DFT results

Within r2SCAN meta-GGA, BaRhPO6 [P312] (remark: without LO-TO splitting) is found to have a highest phonon wavenumber at q = 0 (without LO–TO splitting) of 751 cm-1. monoclinic BiSbV2O8 [P2] (+4.5% equibiaxial strain in (100)) was studied in r2SCAN meta-GGA (remark: without LO-TO splitting), where its highest phonon wavenumber at q = 0 (without LO–TO splitting) equals 904 cm-1. tetragonal CuNiIr [I4mm] (pressurized to 7.5 GPa) was studied in DFT (PBEsol) (remark: without LO-TO splitting), where its highest phonon wavenumber at q = 0 (without LO–TO splitting) equals 284 cm-1. tetragonal Ag3Sc2 [I4/mmm] was studied in GAM (remark: without LO-TO splitting), where its highest phonon wavenumber at q = 0 (without LO–TO splitting) equals 205 cm-1. Within PET-OMAD-S (machine-learned potential), Sr2Ca2Pb2P2BiSb [Cm] (remark: without LO-TO splitting) is found to have a highest phonon wavenumber at q = 0 (without LO–TO splitting) of 250 cm-1. rhombohedral BeK2RbCsAs2 [R3m] was studied in MACE-MPA-0 (machine-learned potential) (remark: without LO-TO splitting), where its highest phonon wavenumber at q = 0 (without LO–TO splitting) equals 803 cm-1. K2CdSnS4 [I-42m] (+1.5% biaxial strain in the (110) plane, other dimensions held) was studied in r2SCAN meta-GGA (remark: without LO-TO splitting), where its highest phonon wavenumber at q = 0 (without LO–TO splitting) equals 350 cm-1. Within DFT (PBEsol), trigonal ordered Sn0.5Ge0.5 [P3m1] (+1.5% equibiaxial strain in (11-20)) (remark: without LO-TO splitting) is found to have a highest phonon wavenumber at q = 0 (without LO–TO splitting) of 239 cm-1. Within HSE06 hybrid DFT, MnCo2Sn [Fm-3m] (+3% uniaxial strain along [110], other dimensions held) (remark: doubtful; without LO-TO splitting) is found to have a highest phonon wavenumber at q = 0 (without LO–TO splitting) of 229 cm-1. tetragonal Hg2AgBSe4 [I-4] (-0.8% equibiaxial strain in (001)) was studied in optPBE-vdW (remark: without LO-TO splitting), where its highest phonon wavenumber at q = 0 (without LO–TO splitting) equals 504 cm-1. trigonal ordered Ga0.5Al0.5As0.5Sb0.5 [P3m1] was studied in DFT (PBEsol) (remark: without LO-TO splitting), where its highest phonon wavenumber at q = 0 (without LO–TO splitting) equals 324 cm-1. Within HSE06 hybrid DFT, Sr2PtCu [R3m] (remark: without LO-TO splitting) is found to have a highest phonon wavenumber at q = 0 (without LO–TO splitting) of 181 cm-1. trigonal HfTlCsF6 [P312] was studied in DFT (PBEsol) (remark: without LO-TO splitting), where its highest phonon wavenumber at q = 0 (without LO–TO splitting) equals 565 cm-1. Within r2SCAN meta-GGA, rhombohedral Ga6InP7 [R3m] (pressurized to 2 GPa) (remark: without LO-TO splitting) is found to have a highest phonon wavenumber at q = 0 (without LO–TO splitting) of 403 cm-1. wurtzite CdTe ([0001] axis strained by +1%, remaining dimensions unchanged) was studied in CHGNet 0.3.0 (machine-learned potential) (remark: without LO-TO splitting), where its highest phonon wavenumber at q = 0 (without LO–TO splitting) equals 110 cm-1. As measured, unstrained CdTe (F-43m) has a highest zone-centre phonon of 141 cm⁻¹ (Raman scattering). monoclinic PtPdSr2Sb2 [Pc] was studied in r2SCAN meta-GGA (remark: without LO-TO splitting), where its highest phonon wavenumber at q = 0 (without LO–TO splitting) equals 193 cm-1. La2AgSi [Pmmm] was studied in HSE06 hybrid DFT (remark: without LO-TO splitting), where its highest phonon wavenumber at q = 0 (without LO–TO splitting) equals 233 cm-1. Within PET-OMat-S (machine-learned potential), cubic InCoPtSc [F-43m] (remark: without LO-TO splitting) is found to have a highest phonon wavenumber at q = 0 (without LO–TO splitting) of 229 cm-1. monoclinic Sn3CdZnO8 [Cm] (uniaxial strain ε = +0.5% along [010]) was studied in r2SCAN meta-GGA (remark: without LO-TO splitting), where its highest phonon wavenumber at q = 0 (without LO–TO splitting) equals 670 cm-1. rhombohedral ordered Sr0.5Ca0.5SO4 [R-3] was studied in r2SCAN meta-GGA (remark: without LO-TO splitting), where its highest phonon wavenumber at q = 0 (without LO–TO splitting) equals 1179 cm-1. rhombohedral AgMgCl3 [R-3] (+4.5% equibiaxial strain in (0001)) was studied in DFT-LDA (remark: without LO-TO splitting), where its highest phonon wavenumber at q = 0 (without LO–TO splitting) equals 278 cm-1. Within r2SCAN meta-GGA, orthorhombic Sc3SeS2 [Immm] (remark: without LO-TO splitting) is found to have a highest phonon wavenumber at q = 0 (without LO–TO splitting) of 326 cm-1. trigonal Ti2CN4 [P-3m1] (keeping the Hf2CN4 lattice) was studied in DFT (PBEsol) (remark: without LO-TO splitting), where its highest phonon wavenumber at q = 0 (without LO–TO splitting) equals 1946 cm-1. Within r2SCAN meta-GGA, cubic ZrCa6Se8 [Fm-3m] (-0.75% equibiaxial strain in (001)) (remark: without LO-TO splitting) is found to have a highest phonon wavenumber at q = 0 (without LO–TO splitting) of 267 cm-1.